First-principles data

compound; symmetry; system; method; computed VBM–CBM gap [eV]; experiment
Cd4Zn3S5Te2; #160; (0001) biaxial strain, ε∥ = +1%, ε⊥ = 0; HSE06; 0.51; -
HfCu3SeS3; #160; -; HSE06; 0.00; -
tetragonal strontium tungstate; -; uniaxial strain ε = +0.8% along [110]; AM05; 4.40; -
La3ScS; #221; -; HSE06; 0.00; -
RbKCd2As2; #164; -; r2SCAN; 0.18; -
magnesium metastannate (MgSnO3); #11; uniaxial strain ε = -2.4% along [010]; GLLB-SC; 5.33; MgSnO3 (phase not stated): optical gap 3.38 eV (film, direct allowed, spray-deposited from 1:1 Mg:Sn solution, annealed at 500 C, Tauc plot)
AlGa3TiO8; #8; at 15 gigapascals; HSE06; 4.53; -
La5YO9; #156; -; r2SCAN+rVV10; 4.19; -
orthorhombic tantalum(V) nitride; -; -; HSE06; 2.26; -
yttrium indium oxide (YInO3); #62; +3% (001) biaxial strain; r2SCAN+D3(BJ)-ATM; 3.23; unstrained YInO3 (P63cm): band gap 3.8 eV (powder, diffuse reflectance edge)
Fr5CuO2S; #123; -; r2SCAN+D3(BJ)-ATM; 0.66; -
ordered ReS1.2Se0.8; #8; -; HSE06+D3(BJ); 0.00; -
GeO2; C2/c; -; r2SCAN; 4.16; GeO2 (rutile, P42/mnm): band gap 4.6 eV
V2Ru3Zn; #123; uniaxial strain ε = -2.4% along [001]; HSE06; 0.00; -
Cs2AuH5; #107; -; HSE06; 2.33; -
Au2Cd3; #164; -; PBEsol; 0.00; -